{"formula": "NbCo2", "sg": "No. 194", "xc": "PBEsol", "volume [Å³/atom]": 12.3, "measured": "NbCo2 (Fd-3m): volume 12.95 Å³/atom (diffraction)"}
{"formula": "BaSrHf2O6", "sg": "No. 123", "case": "uniaxial ε_[001] = +2%, ε⊥ = 0", "xc": "PBEsol", "elastic strain energy [meV atom⁻¹]": 5.535, "longitudinal stress in uniaxial tension (+) or compression (−) [GPa]": 6.367}
{"formula": "CuPt-ordered GaAlAs2", "xc": "GFN1-xTB (tight binding)", "volume [Å³/atom]": 22.8}
{"formula": "ilmenite-type MnSnO3", "case": "(0001) plane strained biaxially by +3%, remaining dimensions unchanged", "xc": "HSE06", "remark": "doubtful: the step to a band edge, which was taken from another method's bands, may not hold here", "calculated minimum direct energy gap [eV]": 2.076}
{"formula": "Ga4AlAs5", "sg": "No. 82", "case": "-0.8% (001) biaxial strain", "xc": "PET-OMat-S (machine-learned potential)", "volume [Å³/atom]": 23.5}
{"formula": "YAl3N4", "sg": "No. 156", "xc": "HSE06@PBE", "calculated minimum direct energy gap [eV]": 3.883}
{"formula": "Al4PAs3", "sg": "No. 38", "xc": "PET-MAD-S 1.6 (machine-learned potential)", "volume [Å³/atom]": 22.3}
{"formula": "SrCaS2", "sg": "No. 166", "xc": "PBE", "C13 [GPa]": 32.75, "C33 [GPa]": 92.46, "C44 [GPa]": 41.16, "Poisson's ratio (Voigt–Reuss–Hill average)": 0.225, "vL (polycrystal) [km s⁻¹]": 5.652, "transverse sound velocity vt of the polycrystalline aggregate [km s⁻¹]": 3.368}
{"formula": "BeCdNCl", "sg": "No. 156", "case": "at 10 GPa", "xc": "PET-OMAD-S (machine-learned potential)", "volume [Å³/atom]": 14.8}
{"formula": "ScB2N3", "sg": "Fmm2", "xc": "r²SCAN", "mh* (harmonic average over directions) [m0]": 1.111}
{"formula": "LuCeSn6", "sg": "No. 123", "xc": "PBEsol", "density of states N(E) averaged over approximately EF ± 0.2 eV [states/eV per atom]": 1.048, "spin polarization near EF [%]": 30.36, "maximum site-projected spin moment [μ_B]": 0.474}
{"formula": "HfZrN2", "sg": "No. 51", "xc": "PBE", "density of states N(E) averaged over approximately EF ± 0.4 eV [states/eV per atom]": 0.248}
{"formula": "K2CuBiI6", "sg": "No. 225", "xc": "PBE", "calculated band gap [eV]": 0.32}
{"formula": "beta-Si3N4", "sg": "P63/m", "case": "-1% biaxial strain in the (0001) plane", "xc": "PBE", "calculated minimum direct energy gap [eV]": 4.363, "measured": "unstrained Si3N4 (c (cubic), Fd-3m): band gap 4.8 eV"}
{"formula": "MoReSe4", "sg": "No. 187", "xc": "r²SCAN", "density of states N(E) averaged over approximately EF ± 0.2 eV [states/eV per atom]": 0.596}
{"formula": "KO3Cl phase II", "xc": "GW (G0W0 from PBE)", "remark": "doubtful: the step to a band edge, which was taken from another method's bands, may not hold here", "calculated minimum direct energy gap [eV]": 8.587, "measured": "KO3Cl (P21/m): band gap 8.0 eV (reflection and photoemission yield spectra)"}
{"formula": "TlGaSeTe", "sg": "P-6m2", "xc": "PBE+D3(BJ)", "remark": "without LO-TO splitting", "highest-frequency Γ mode without LO–TO splitting [cm⁻¹]": 279}
{"formula": "Zr4CAs4", "sg": "No. 139", "xc": "PBEsol", "cell length a [Å]": 4.639, "unit-cell edge length c [Å]": 21.56, "ρ [g/cc]": 4.843, "average nearest-neighbour interatomic distance [Å]": 2.505, "minimum distance from As to its nearest neighbors [Å]": 2.590, "longest As bond length in the first coordination shell [Å]": 2.832}
{"formula": "BaCd2P2", "sg": "P-3m1", "xc": "PBEsol", "calculated band gap [eV]": 0.53, "measured": "band gap 1.46 eV (powder, photoluminescence)"}
{"formula": "NaCl-type AgI", "case": "-0.8% (001) biaxial strain", "xc": "PET-OMAD-S+D3(BJ) (machine-learned potential)", "elastic strain energy [meV atom⁻¹]": 1.076, "⟨σ∥⟩ (tension positive) [GPa]": -0.859}
{"formula": "Na2Mn2AsSb", "sg": "No. 99", "xc": "RPBE", "maximum site-projected spin moment [μ_B]": 3.437}
{"formula": "GeI2", "case": "sheet, at the lattice parameters of SnI2", "xc": "LDA", "E_vac − E_VBM [eV]": 6.56}
{"formula": "K2CuCl4", "sg": "P4/mmm", "case": "on the lattice of K2PdCl4", "xc": "r²SCAN+rVV10", "remark": "doubtful", "conduction-band effective mass [m0]": 1.41}
{"formula": "VSnS4", "sg": "No. 10", "case": "-0.75% (100) biaxial strain", "xc": "PBE+D3(BJ)", "remark": "not the ground state", "density of states N(E) averaged over approximately EF ± 0.4 eV [states/eV per atom]": 0.502, "maximum site-projected spin moment [μ_B]": 0.803, "elastic strain energy [meV atom⁻¹]": 0.935, "⟨σ∥⟩ (tension positive) [GPa]": -1.127}